Simulation summary

TiVMnFe in P4mm, at 10 GPa | LDA (remark: doubtful: the average over energy may be far from the value at the Fermi level itself, and can even change the other way) | DOS near EF (about ±0.2 eV) 0.299 states/eV per atom
CsCl-type RuTi | PBEsol | volume 14.1 Å3/atom; vs experiment: volume 14.42 Å³/atom (diffraction)
tetragonal ordered Ga0.5Al0.5N in P4/mmm | LDA | volume 8.7 Å3/atom
Ni2AgIn in P-6m2, -1.5% biaxial strain in the (0001) plane | PBEsol | DOS near EF (about ±0.4 eV) 0.734 states/eV per atom | elastic strain energy 4.685 meV/atom | average in-plane stress (σxx + σyy)/2 (tensile > 0) -2.998 GPa